Calculated properties

formula, space group, case, method, atomic volume [Å^3/atom], experiment
BaLa₂Pt, R3m, -, MACE-MPA-0 (machine-learned potential), 41.3, -
ZrGeSb, P4/nmm, -, mBEEF, 20.7, -
Ag2Al3, P-3m1, -, r2SCAN, 17.6, -
Cu₂ZnSnSeTe₃, Cm, -, HISS, 27.2, -
ditungsten boride (W₂B), I4/mcm, +3% uniaxial strain along [100], SCAN+rVV10, 12.2, unstrained W2B (I4/mcm): volume = 12.26 Å³/atom (diffraction)
ZrTi₂CuIn₂, I4/mmm, -, r2SCAN+D3(BJ)-ATM, 18.1, -
KTl₂TaO₄, Cm, -1.5% biaxial strain in the (001) plane, SevenNet-0 (machine-learned potential), 21.8, -
open-framework silicon (Si24), Cmcm, -0.5% biaxial strain in the (010) plane, r2SCAN, 21.5, "unstrained Si (Fd-3m): volume = 20.02 Å³/atom (300 K, diffraction)"
Ba₂GaNbO₆, Fm3̄m, -, LDA, 12.7, -
HfSeH₂, Pmn2₁, -, PBEsol, 11.6, -
InGa2N2As, Imm2, +1.5% biaxial strain in the (001) plane, HSE06, 16.1, -
YCuZn, Cmcm, -, PET-OMAD-S (machine-learned potential), 17.9, -